Calculated properties

Pd3BaF9 [No. 20] / HSE06 / computed least direct gap: 1.13 eV
PbCsI2Br [No. 140] / r2SCAN+rVV10 / computed least direct gap: 1.92 eV / computed band gap with spin-orbit coupling: 0.70 eV
RhSc6O12 [No. 148] / HSE06 / computed least direct gap: 1.47 eV
CuMgSe2O6 [No. 12] / HSE06 / computed least direct gap: 3.84 eV
NpYLi2F8 [No. 82] / HSE06 / computed least direct gap: 4.07 eV
GdSrLiSe3 [No. 12] / HSE06 / computed least direct gap: 2.34 eV
TiZr2S6 [No. 12] / HSE06 / computed least direct gap: 1.35 eV / computed band gap with spin-orbit coupling: 1.30 eV
Y2AgNpO8 [C2/m] / HSE06 (remark: Its Ag is formally divalent, but has no moment here. Opposed spins weren't tried, and may lie lower and have a far wider gap, so this state and its values may be false) / computed least direct gap: 2.25 eV / computed band gap with spin-orbit coupling: 2.19 eV / computed least direct gap with spin-orbit coupling: 2.24 eV
C8H15F3N4O4 [No. 4] / r2SCAN+rVV10 / computed least direct gap: 5.33 eV
C6H11I3N2 [P-1] / HSE06 / computed least direct gap: 2.29 eV / computed band gap with spin-orbit coupling: 2.07 eV / computed least direct gap with spin-orbit coupling: 2.09 eV
pre-perovskite PTO [No. 87] / GW (G₀W₀@r2SCAN) / computed least direct gap: 4.08 eV / quasiparticle weight at valence top: 0.77 / quasiparticle weight at conduction bottom: 0.75 / computed band gap with spin-orbit coupling: 4.05 eV / computed least direct gap with spin-orbit coupling: 4.05 eV
Nb2CoCa2O8 [No. 15] / HSE06 / computed least direct gap: 4.01 eV
sodium zinc phosphate (NaZnPO4) [No. 82] / r²SCAN / computed least direct gap: 5.31 eV
URb2IBr5 [No. 8] / HSE06 / computed least direct gap: 2.99 eV
SnCeRbSe3 [No. 11] / HSE06 / computed least direct gap: 1.55 eV
HgCu2S [No. 122] / r²SCAN / computed least direct gap: 0.93 eV / computed band gap with spin-orbit coupling: 0.84 eV
C18H15ClN2O2 [No. 2] / HSE06 / computed least direct gap: 4.08 eV / computed band gap with spin-orbit coupling: 4.06 eV
niobium oxytrifluoride (NbOF3) [No. 2] / HSE06 / computed least direct gap: 5.51 eV / computed band gap with spin-orbit coupling: 5.45 eV
TlIn5S6 [P21/m] / HSE06 / computed least direct gap: 1.74 eV / computed band gap with spin-orbit coupling: 1.63 eV / computed least direct gap with spin-orbit coupling: 1.72 eV
C10H8CdClN3O2 [No. 2] / HSE06 / computed least direct gap: 3.98 eV / computed band gap with spin-orbit coupling: 3.80 eV
Y2GeCl2 [No. 164] / HSE06 / computed least direct gap: 0.99 eV / computed band gap with spin-orbit coupling: 0.40 eV
Sr3SiP4 [No. 62] / r²SCAN / computed least direct gap: 1.61 eV
α-zinc diphosphide / GW (G₀W₀@r2SCAN) / computed least direct gap: 2.39 eV / quasiparticle weight at valence top: 0.77 / quasiparticle weight at conduction bottom: 0.78 / computed band gap with spin-orbit coupling: 2.25 eV / computed least direct gap with spin-orbit coupling: 2.39 eV [measured: smallest direct gap 2.46 eV (optical spectra), band gap 2.22 eV (4.2 K, indirect absorption edge)]
Cs2PuO4H2 [No. 2] / HSE06 / computed least direct gap: 2.98 eV